DFT results

Ag3AuI4 [P3m1, #156] by PBE+D3 (remark: doubtful: it includes the strain energy of another functional's geometry) → formation energy -0.29 eV/atom
copper indium oxide (CuInO2) [Cmc21, #36], at p = 2.5 GPa by revTPSS → volume 12.8 Å³/atom [observed: CuInO2 (R-3m) at ambient pressure: volume 13.60 Å³/atom (diffraction)]
Ir3O8Rh [Cmmm, #65] by PBEsol → longest distance from Rh to its first shell of neighbours 1.989 Å
CrNbCN [R3m] by PBE+D2 (remark: doubtful) → density of states within about 0.2 eV of the Fermi level 0.312 states/eV per atom, spin polarisation near the Fermi level -22.71 %
CdO4Zn3 [Cm, #8] by PBEsol → calculated smallest direct gap 0.253 eV [observed: CdO4Zn3 (alloy, P63mc): band gap 2.46 eV (film, near-band-edge luminescence)]
AuS2Y [P3m1, #156] by PET-MAD-S 1.6 (machine-learned potential) → volume 24.3 Å³/atom
CaF2-type nickel disilicide, +3% axial strain in the [001] direction by r2SCAN → volume 13.1 Å³/atom [observed: unstrained NiSi2 (Fm-3m): volume 13.17 Å³/atom (diffraction)]
GeIrPdSi [Pmn21, #31] by LDA → calculated band gap 0.00 eV